## TiO2 [Pna21], -1% uniaxial strain along [010]
r²SCAN results
mean atomic volume: 24.2 Å³/atom
experiment: unstrained TiO2 (P42/mnm): volume 10.38 Å³/atom (diffraction)

## In3AlN4 [P-43m]
PET-OMat-S+D3(BJ) (machine-learned potential) results
formation energy from the elements: -0.38 eV atom⁻¹

## Ag2Si [R-3m]
r²SCAN results
formation energy from the elements: 0.24 eV atom⁻¹

## Zn2SeTe [P3m1]
LDA results
remark: without LO-TO splitting
ω_max(Γ): 222 cm^-1

## AuBr3 [P-1], pressure: 1.5 GPa
HSE06+D3 results
calculated lowest direct bandgap: 1.771 eV

## BaRaTe6 [P-4]
r²SCAN results
polycrystalline transverse sound velocity: 1.628 km/s
Θ_D (elastic): 160.8 K

## VMoSSe3 [P3m1], lattice fixed to that of NbMoSSe3
rVV10 results
lowest zone-center optical phonon frequency (negative if imaginary): 20.66 cm^-1

## MgIn2S4 [P-42m], lattice fixed to that of MgIn2Se4
LMBJ results
calculated lowest direct bandgap: 2.611 eV

## Y2In2Se5S [Cm]
PET-OMAD-S+D3(BJ) (machine-learned potential) results
lowest zone-center optical phonon frequency (negative if imaginary): 29.66 cm^-1

## Cd2HgS2Se [Imm2]
mBJ results
directional harmonic mean hole mass ⟨1/m_h*⟩⁻¹: 0.429 m₀

## HfNbN2 [P63/mmc], on the lattice of HfZrN2
GGA-PBEsol results
remark: doubtful
ρ_ab (phonon-limited, 300 K): 170.1 μΩ cm
ρ_c (phonon-limited, 300 K): 87.32 μΩ cm
dimensionless electron–phonon coupling λ_el-ph: 2.982
average distance an electron travels between collisions at 300 K: 0.794 nm

## WPtS3Se [Cm]
rVV10 results
DOS near E_F (about ±0.2 eV): 0.571 states/eV per atom
G_H: 18.98 GPa
Hill Young's modulus E_H: 49.74 GPa
Poisson's ratio (Voigt–Reuss–Hill average): 0.310